With PBEsol, we obtain for HfZrO4 (Pmmn, no. 59) (at p = 1.5 GPa) a volume of 11 Å³/atom.
With MACE-MPA-0 (machine-learned potential), we obtain for NiIr (Imma, no. 74) a volume of 13 Å³/atom.
With PET-OMat-S (machine-learned potential), we obtain for ZrTa2N3 (C2/m, no. 12) a volume of 11 Å³/atom.
With CHGNet 0.3.0 (machine-learned potential), we obtain for wurtzite InAs (P63mc) a volume of 30 Å³/atom. As measured, InAs (F-43m) has a volume of 27.79 Å³/atom (diffraction).
With PBEsol, we obtain for rock-salt NaF (Fm-3m, no. 225) a volume of 12 Å³/atom. As measured, NaF (Fm-3m) has a volume of 12.49 Å³/atom (341 K, diffraction).
Calculations on LaPt3B (P6/mmm, no. 191) with r2SCAN yield a volume of 18 Å³/atom.
With PBE, we obtain for Sr2HfTiO6 (I4/m, no. 87) a volume of 13 Å³/atom.
Calculations on 2H-SnS2 (P-3m1) (-2.4% uniaxial strain along [1-100]) with PBE+D3(BJ) yield a volume of 22 Å³/atom.
With PBE, we obtain for Na6SbBi (P-6m2, no. 187) a volume of 31 Å³/atom.
With PBE, we obtain for NaGe2 (P-3m1) a volume of 24 Å³/atom.
With SevenNet-l3i5 (machine-learned potential), we obtain for Au8S (F-43m, no. 216) a volume of 20 Å³/atom.
Calculations on Cu3Ge (Pm-3m) with r2SCAN yield a volume of 12 Å³/atom.
Calculations on Zr2NiZnAl2 (C2/m, no. 12) ((001) in-plane biaxial strain of -2%) with PBEsol yield a volume of 16 Å³/atom.
Calculations on Ge4C (I-4m2, no. 119) with r2SCAN yield a volume of 18 Å³/atom.
Calculations on LiO8 (C2/m, no. 12) ((001) in-plane biaxial strain of +2%) with PBE+D3(BJ) yield a volume of 11 Å³/atom.
With PET-OMat-S+D3(BJ) (machine-learned potential), we obtain for Li2ZrWO6 (R3, no. 146) a volume of 11 Å³/atom.
Calculations on RuNiAl2 (P4/mmm) with PBE yield a volume of 13 Å³/atom.
With PET-OMAD-S (machine-learned potential), we obtain for Ba2ZrTiO6 (P4mm, no. 99) ((001) in-plane biaxial strain of +2%) a volume of 14 Å³/atom.
With PBE, we obtain for Ag6InSn (P4/mmm, no. 123) ((001) in-plane biaxial strain of +3%) a volume of 19 Å³/atom.
Calculations on BaAlBO3F2 (P-62c, no. 190) (uniaxially strained by -1.5% along [0001]) with r2SCAN yield a volume of 12 Å³/atom. In experiments on unstrained BaAlBO3F2 (P63/m), the volume is 12.12 Å³/atom (diffraction).
Calculations on Al8P2As3Sb3 (P3m1, no. 156) with r2SCAN yield a volume of 25 Å³/atom.
Calculations on Tm2Mn3Ni9P7 (P-6) with PBE yield a volume of 12 Å³/atom.
Calculations on Ti4VCN4 (Immm, no. 71) ((001) in-plane biaxial strain of -1.6%) with PBEsol yield a volume of 9 Å³/atom.
With PBEsol, we obtain for Nb2InC MAX phase (P63/mmc) a volume of 15 Å³/atom.